Calculated properties

[r2SCAN] FePd (P4/nmm, #129): calculated Eg = 0.00 eV
[HSE06] TlScSiSeS₃ (P2₁, #4): calculated Eg = 3.02 eV
[HSE06] GaAlO₃ (R3c, #161): calculated Eg = 5.92 eV; vs expt.: GaAlO3 (alloy, R-3c): band gap 6.45 eV (film, XPS energy-loss onset)
[HSE06] InGaTeSe (P-6m2): calculated Eg = 1.05 eV